DFT results

Formula	Symmetry	Case	Method	Remark	Result	measured
Ru2CoAl	P4/mmm, no. 123	-	PBEsol	-	volume 12.5 Å³ per atom	-
Mg2GaSbN4	Pmc21, no. 26	-	PBEsol	-	electron effective mass 0.14 electron masses	-
ordered TaTe1.25S0.75	Cm, no. 8	-	rVV10	-	volume 25.4 Å³ per atom	-
Pt5AlGe	P4/mmm	on the lattice of Pt5InGe	PET-OMAD-S (machine-learned potential)	-	shear modulus (Hill average) 62.76 GPa; Young's modulus (Hill average) 167.1 GPa; elastic constant C11 227.8 GPa; elastic constant C12 139.1 GPa; elastic constant C13 131.0 GPa; elastic constant C33 225.5 GPa	-
TaPt6Ga	Cmmm, no. 65	-	r2SCAN	-	calculated band gap 0.00 eV	-
Ti3Pd2PtIn3	P-62m, no. 189	+1.2% uniaxial strain parallel to [0001]	r2SCAN	-	volume 17.7 Å³ per atom	-
silicon diphosphate	P63/m, no. 176	ε_biax = +1% in the (0001) plane	WC	-	electron effective mass 0.67 electron masses	-
La4Y2Ge3Se3	Cm, no. 8	-	PBEsol	-	volume 27.1 Å³ per atom	-
indium(II) sulfide	Pnnm, no. 58	+1.5% shear deformation between [010] and [001]	DD-r2SCANH	-	calculated band gap 2.34 eV	unstrained InS (orthorhombic, Pnnm): band gap 2.11 eV (single crystal, 10 K, optical absorption)
CsCl-type RuSi	Pm-3m	-	GW (G₀W₀@PBEsol)	-	calculated band gap 0.00 eV	RuSi (P213): band gap 0.26 eV (electrical transport)
ReNi7	Fm-3m, no. 225	-	MS-PBEl	-	density of states within about 0.2 eV of the Fermi level 1.339 states/eV per atom; spin polarisation near the Fermi level -25.48 %; largest spin moment on one atom 0.923 μB	-
Ba3Au2Zn2P4	P-3m1, no. 164	-	MACE-MPA-0 (machine-learned potential)	-	shear modulus (Hill average) 31.02 GPa; Young's modulus (Hill average) 79.43 GPa; elastic constant C11 107.2 GPa; elastic constant C12 38.25 GPa; elastic constant C13 39.93 GPa; elastic constant C33 92.68 GPa	-
Ca2MnSbO6	C2/m, no. 12	+3.6% shear deformation between [001] and [010]	LDA	not the ground state	largest spin moment on one atom 3.768 μB	-
C18H10Cl2O2Se2	P-1, no. 2	-	HSE06+D3(BJ)	doubtful	electron effective mass 5.08 electron masses	-
HgZn4S2Te3	R3m, no. 160	ε_biax = +0.5% in the (0001) plane	r2SCAN	-	lattice constant a 4.200 Å; lattice constant c 51.55 Å; density 5.750 g/cm³; mean distance to the nearest neighbour 2.492 Å; shortest distance from Hg to its first shell of neighbours 2.762 Å; longest distance from Hg to its first shell of neighbours 2.770 Å	-
GaAl3P2Sb2	Amm2, no. 38	-	optB88-vdW	doubtful	electron effective mass 0.13 electron masses	-
HgCdSTe	R3m	-	PET-OMat-S (machine-learned potential)	-	volume 31.6 Å³ per atom	-
Nb2Rh2InSb	I-42d, no. 122	-	PBEsol	doubtful: the gap is so narrow that the bands may be inverted	electron effective mass 0.20 electron masses	-
La2CoNiCu2Si4	P4mm, no. 99	+3% (110) biaxial strain, out-of-plane dimension fixed	PBEsol	-	energy relative to the unstrained cell 24.20 meV/atom; mean in-plane stress, positive in tension 7.590 GPa	-
Cu2NiSnO4	P2/m, no. 10	↑↓↑↓ spin order	AM05+U	-	largest spin moment on one atom 1.762 μB; energy relative to the parallel start -3.185 meV per Ni atom	-
Pb3Cd2Te5	R-3m	-	PET-OMat-S (machine-learned potential)	-	formation energy -0.35 eV per atom	-
Na3Ag3Bi2	R-3m, no. 166	-	evGW@r2SCAN	-	calculated band gap 0.43 eV	-
V7Co	I4/mmm, no. 139	-	MACE-MPA-0 (machine-learned potential)	-	lowest optical phonon at the zone centre (negative if imaginary) 140.6 cm⁻¹	-
Ta3SiC	Cmcm, no. 63	-	r2SCAN	-	calculated band gap 0.00 eV	-